Calculated properties

DFT-PBE gives AgRh₃ in Pm-3m, No. 221 an incompressibility of 197 GPa.
DFT (r2SCAN) predicts that IrCu in P-6m2, No. 187 has an incompressibility of 258 GPa.
DFT-PBEsol gives LiZnP (lithium zinc phosphide) in F-43m, No. 216 an incompressibility of 70 GPa.
DFT-PBEsol predicts that HfZr₃N₄ in P-6m2, No. 187 has an incompressibility of 268 GPa.
PET-OMAD-S (machine-learned potential) predicts that half-Heusler titanium nickel tin has an incompressibility of 125 GPa. Measurements on it find a bulk modulus of 124.9 GPa.
DFT-PBEsol predicts that BaSr₃N₂Br₂ in Pm, No. 6 has an incompressibility of 48 GPa.
PET-OMAD-S (machine-learned potential) predicts that In2SbAs in P-4m2 has an incompressibility of 45 GPa.
DFT-PBEsol gives B2PSb in R3m (-3% uniaxial strain along [0001]) an incompressibility of 141 GPa.
DFT-PBEsol predicts that trigonal magnesium bismuthide has an incompressibility of 40 GPa. As measured, it has a bulk modulus of 37 GPa (trigonal CaAl2Si2-type, 300 K, equation of state fit to powder XRD).
DFT-PBEsol predicts that rock-salt silver chloride has an incompressibility of 57 GPa. In the lab, it shows a bulk modulus of 43.41 GPa (rock salt, 295 K, adiabatic, from single-crystal elastic constants, ultrasonic pulse).
MACE-MPA-0 (machine-learned potential) gives TiTaB₂ in P4/mmm, No. 123 an incompressibility of 237 GPa.
DFT-PBE gives Ag in Fm-3m (at 9 GPa) an incompressibility of 141 GPa. Measurements on Ag (fcc, Fm-3m) at ambient pressure find a bulk modulus of 101 GPa (298 K).
EAM (force field) gives Pt2Cu3 in P-3m1 an incompressibility of 152 GPa.
DFT-PBEsol predicts that ReSi (rhenium monosilicide) in P2₁3, No. 198 has an incompressibility of 274 GPa.
DFT-PBEsol gives B2 ScIr an incompressibility of 184 GPa.
DFT-PBEsol gives SrHCl in P4/nmm an incompressibility of 44 GPa.
DFT-PBEsol predicts that CuMgPdSn in F-43m, No. 216 has an incompressibility of 111 GPa.
DFT (LDA) gives GaB₂P₃ in P3m1, No. 156 an incompressibility of 129 GPa.
PET-OMAD-S (machine-learned potential) gives wurtzite copper(I) iodide an incompressibility of 48 GPa. When CuI (F-43m) is measured, the bulk modulus is 35.5 GPa.
PET-OMAD-S (machine-learned potential) gives Zr₂TaC₂N in P-3m1, No. 164 an incompressibility of 252 GPa.
DFT-PBEsol gives Ta₂ZrC₃ in I4/mmm, No. 139 an incompressibility of 306 GPa.
DFT-PBEsol predicts that RbW₃ in Fm-3m, No. 225 has an incompressibility of 170 GPa.
DFT-PBEsol gives hexagonal lithium peroxide an incompressibility of 79 GPa. In the lab, it shows a bulk modulus of 94.77 GPa (powder, synchrotron XRD in a diamond anvil cell to 57 GPa).
DFT-PBEsol predicts that fluorite-type copper dialuminide in Fm-3m, No. 225 has an incompressibility of 106 GPa. As measured, CuAl2 (I4/mcm) has a bulk modulus of 117 GPa (powder, equation of state fit).
DFT-PBEsol predicts that cristobalite-type boron arsenate (under an applied pressure of 3 GPa) has an incompressibility of 62 GPa. As measured, BAsO4 (I-4) has a bulk modulus of 49 GPa (powder, high-pressure X-ray diffraction).
DFT (r2SCAN) gives W₂IrPt in Pmm2, No. 25 an incompressibility of 341 GPa.
PET-OMAD-S (machine-learned potential) predicts that Cd₂TeS in P-4m2, No. 115 has an incompressibility of 48 GPa.
DFT-PBEsol gives Pd₂AuInSn in P3m1, No. 156 an incompressibility of 128 GPa.
PET-OMAD-S (machine-learned potential) gives TaNbMo₂ in Cmm2, No. 35 an incompressibility of 206 GPa.
DFT (r2SCAN) gives C15 LaPt₂ in Fd-3m, No. 227 an incompressibility of 156 GPa.
PET-OMAD-S (machine-learned potential) gives Ca₂Bi in I4/mmm, No. 139 an incompressibility of 32 GPa.
DFT-PBEsol predicts that Tl (thallium) in P6₃/mmc, No. 194 has an incompressibility of 36 GPa. In the lab, it shows a bulk modulus of 35.9 GPa (hcp).